According to MACE-MPA-0 (machine-learned potential), Nb2WMo (space group Pmm2) (remark: without LO-TO splitting) has a highest zone-center phonon frequency of 260 cm⁻¹.
At the PET-MAD-S 1.6 (machine-learned potential) level, TiWO5 (space group Amm2) (remark: without LO-TO splitting) shows a highest zone-center phonon frequency of 870 cm⁻¹.
According to MACE-MPA-0 (machine-learned potential), Mn2SeSO8 (space group Amm2) (remark: without LO-TO splitting) has a highest zone-center phonon frequency of 1094 cm⁻¹.
According to DFT (PBEsol), LiBaP (space group P-62m) (+0.8% biaxial strain parallel to (0001)) (remark: without LO-TO splitting) has a highest zone-center phonon frequency of 286 cm⁻¹.
At the DFT (PBE) level, PbZrO3 (lead(II) zirconate) (space group Pm-3m) (using the PbTiO3 cell parameters) (remark: without LO-TO splitting) shows a highest zone-center phonon frequency of 756 cm⁻¹.
According to DFT (PBE), CsBiO2 (space group R-3m) (remark: without LO-TO splitting) has a highest zone-center phonon frequency of 367 cm⁻¹.
At the DFT-LDA level, Cu2ScGaO4 (space group P-3m1) (remark: without LO-TO splitting) shows a highest zone-center phonon frequency of 766 cm⁻¹.
According to rigid-ion Morse (force field), SrAl2TiO6 (space group R32) (remark: without LO-TO splitting) has a highest zone-center phonon frequency of 868 cm⁻¹.
At the SevenNet-l3i5 (machine-learned potential) level, Ce2YLuO6 (space group P3m1) (remark: without LO-TO splitting) shows a highest zone-center phonon frequency of 461 cm⁻¹.
According to GFN1-xTB (tight binding), GaInP2 (space group P3m1) (remark: without LO-TO splitting) has a highest zone-center phonon frequency of 370 cm⁻¹. In the lab, GaInP2 (alloy, F-43m) shows a highest zone-centre phonon of 372 cm⁻¹ (infrared transmission).
According to PET-OMAD-S (machine-learned potential), B2NP (space group R3m) (-1.5% biaxial strain parallel to (0001)) (remark: without LO-TO splitting) has a highest zone-center phonon frequency of 999 cm⁻¹.
At the GFN1-xTB (tight binding) level, InGaN2 (space group P3m1) (+1% biaxial strain parallel to (10-10)) (remark: without LO-TO splitting) shows a highest zone-center phonon frequency of 455 cm⁻¹.